- elpasolite cesium sodium bismuth chloride: revPBE+D3 length of lattice vector a 10.958 angstrom [observed: a = 10.839 Å (cubic double perovskite, single crystal, 300 K, X-ray diffraction)]
- cubanite (CuFe2S3): BLYP shear modulus (isotropic average) 24.6 GPa, E (polycrystalline average) 64.4 GPa, isotropic Poisson's ratio 0.309, elastic modulus C11 98.9 GPa, elastic modulus C12 35.3 GPa, elastic modulus C13 35.1 GPa
- Hg3Se2Br2 (C2/m, No. 12): HSE06 theoretical band-gap energy 2.5 eV [observed: band gap = 2.22 eV (direct)]
- pentaniobium trisilicide (Nb5Si3) (I4/mcm, No. 140): r2SCAN-L cell volume per atom 16 A^3/atom [observed: volume = 16.03 Å³/atom (diffraction)]
- RbBa2P5O15 (Pc), on the r2SCAN structure: B3LYP theoretical smallest valence-to-conduction band separation at the same k-point 7.46 eV
- chalcopyrite copper iron sulfide: LAK m_spin(Fe) 3.58 Bohr magnetons [observed: ordered moment = 3.85 μB (chalcopyrite, tetragonal, for Fe, powder neutron diffraction)]
- Gd5Si3 (P63/mcm, No. 193): BEEF-vdW heat of formation -0.6 eV atom⁻¹
- Cs2HgSe2 (Pbam, No. 55), at the r2SCAN+rVV10 geometry: PBE0 theoretical smallest valence-to-conduction band separation at the same k-point 3.57 eV [observed: optical gap = 3.0 eV (at an unstated temperature, by diffuse reflectance, on a powder)]
- chalcopyrite LiGaTe2 (I-42d): HSE06, corrected for spin-orbit coupling theoretical smallest valence-to-conduction band separation at the same k-point 2.30 eV [observed: band gap = 2.31 eV (chalcopyrite)]
- 2H-tin disulfide: PBE (remark: the highest of several in any direction) LO(Γ) frequency 343 cm^-1
- LiH (Fm-3m): HSE06 heat of formation -0.5 eV atom⁻¹ [observed: formation enthalpy = -21.61 kcal/mol, or -0.4686 eV/atom (rock-salt, 298 K)]
- antifluorite sodium sulfide (Fm-3m, No. 225): r2SCAN, Reuss's bound at 300 K bulk elastic modulus 28 GPa [observed: bulk modulus = 49.4 GPa (antifluorite, isothermal, literature value used as model input)]
- chalcopyrite magnesium silicon phosphide: LAK length of lattice vector a 5.703 angstrom, cell parameter along the c axis 10.342 angstrom [observed: a = 5.72, c = 10.12 Å (chalcopyrite, 298 K)]
- Rb4Ge(P2Se6)2 (Pca21): LDA heat of formation -0.5 eV atom⁻¹
- thulium nickel borocarbide (TmNi2B2C) (I4/mmm, No. 139): HSE06 Debye temperature 457 K [observed: TmNi2B2C (phase not stated): Debye temperature = 320 K (1.5 to 400 K, calorimetric, specific heat)]
- RhGa3 (P42/mnm, No. 136): r²SCAN length of lattice vector a 6.482 angstrom, cell parameter along the c axis 6.580 angstrom [observed: a = 6.481, c = 6.527 Å (powder XRD)]
- Ni2TiSn (Fm-3m): optB88-vdW cell volume per atom 14 A^3/atom [observed: volume = 14.11 Å³/atom (diffraction)]
- α-GeSe (Pnma): r²SCAN heat of formation -0.2 eV atom⁻¹ [observed: formation enthalpy = -50.3 kJ/mol (298.15 K)]
- orthorhombic palladium diselenide: revPBE+D3 cell volume per atom 19 A^3/atom [observed: volume = 21.20 Å³/atom (diffraction)]
- Cr3B4 (Immm, No. 71): PBEsol heat of formation -0.5 eV atom⁻¹ [observed: formation enthalpy = -281.2 kJ/mol (orthorhombic, 298 K)]
- filled skutterudite LaRu4Sb12: vdW-DF2 length of lattice vector a 9.733 angstrom [observed: a = 9.27 Å (filled skutterudite)]
- perovskite MgNi3C: LAK heat of formation 0.0 eV atom⁻¹
- CsTmZnTe3 (Cmcm, No. 63): B3LYP heat of formation -1.3 eV atom⁻¹
- Ag2VI3O11 (Pbca, No. 61), at the r2SCAN+rVV10 geometry: r2SCAN0 theoretical smallest valence-to-conduction band separation at the same k-point 3.00 eV
- Heusler Pd2ZrAl (Fm-3m, No. 225): BEEF-vdW heat of formation -0.8 eV atom⁻¹
- TbMnO3 (Pnma): B3LYP (remark: in its own antiferromagnetic order; 4f moments left out) magnetic moment 0.0 μ_B/atom
- BaEr2ZnO5 (Pnma, No. 62): revPBE+D3 high-frequency dielectric constant 4.50
- Ba2BiInSe5 (Cmc21, No. 36): BLYP length of lattice vector a 4.445 angstrom, lattice parameter b 19.976 angstrom, cell parameter along the c axis 13.746 angstrom [observed: a = 4.328, b = 19.117, c = 13.181 Å (293 K, diffraction, on the paper's own axes)]
- In4Te3 (Pnnm), on the r2SCAN+rVV10 structure: HSE06 with spin-orbit coupling theoretical band-gap energy 0.4 eV [observed: band gap = 0.46 eV]
- PbF2 (Fm-3m): rVV10 longitudinal wave velocity vl 3.69 km s⁻¹, transverse speed of sound 1.72 km s⁻¹, Debye temperature 221 K [observed: longitudinal speed of sound = 3.431 km/s (fluorite, 300 K, Hill average of single-crystal elastic constants, ultrasonic pulse), transverse speed of sound = 1.72 km/s (fluorite, polycrystal), Debye temperature = 218.8 K (fluorite, single crystal, 298 K, from elastic constants, from Hill average velocities, resonance)]
- rock-salt lanthanum monotelluride (Fm-3m, No. 225): optB88-vdW shear modulus (isotropic average) 22.3 GPa, E (polycrystalline average) 59.2 GPa, isotropic Poisson's ratio 0.328, elastic modulus C11 148 GPa, elastic modulus C12 12.2 GPa, elastic modulus C13 12.2 GPa
- barium titanium germanate (Ba2TiGe2O8) (Cmm2, No. 35): BLYP high-frequency dielectric constant 3.38